Computed values

crystal	space group	system	theory	result	measured
palmierite-type Sr3V2O8	-	+3% biaxial strain in the (0001) plane, other dimensions held	HSE06	calculated minimum direct band gap 5.478 eV; strain energy 11.84 meV per atom; mean in-plane stress σ∥ (positive = tensile) 4.478 GPa	unstrained Sr3V2O8 (R-3m): optical gap = 3.75 eV (powder, diffuse reflectance edge)
Ba3RhC3N3	P63/m	-0.8% uniaxial strain along [11-20]	HSE06	calculated minimum direct band gap 1.570 eV	-
tetragonal SrHfO3	I4/mcm	-1.5% uniaxial strain along [110]	r²SCAN0	calculated minimum direct band gap 6.829 eV	SrHfO3 (Pnma): band gap = 6.1 eV (film, spectroscopic ellipsometry)
SO2	Aea2	-	GW (G₀W₀@r²SCAN)	calculated minimum direct band gap 7.642 eV	-
C3BrN	P2_1/m	at 3 GPa	HSE06+D3	calculated minimum direct band gap 4.445 eV; harmonic mean of the directional hole effective masses 1.163 m_0	-
InGa3Al3As7	R3m	-2.25% biaxial strain in the (0001) plane, other dimensions held	HSE06	calculated minimum direct band gap 1.382 eV; harmonic mean of the directional hole effective masses 0.269 m_0; strain energy 13.92 meV per atom; mean in-plane stress σ∥ (positive = tensile) -4.395 GPa	-
Ag3Zn6Ga2BO12	I222	+1.5% biaxial strain in the (010) plane	SOGGA11	calculated minimum direct band gap 0.195 eV	-
rhombohedral BiAlO3	R3c	-	PBEsol+D3	calculated minimum direct band gap 3.019 eV	-